With PW91, we obtain for AgInSe2 (I4/mcm) a calculated band gap of 0.00 eV. As measured, AgInSe2 (chalcopyrite, I-42d) has a band gap of 1.22 eV (300 K, optical absorption).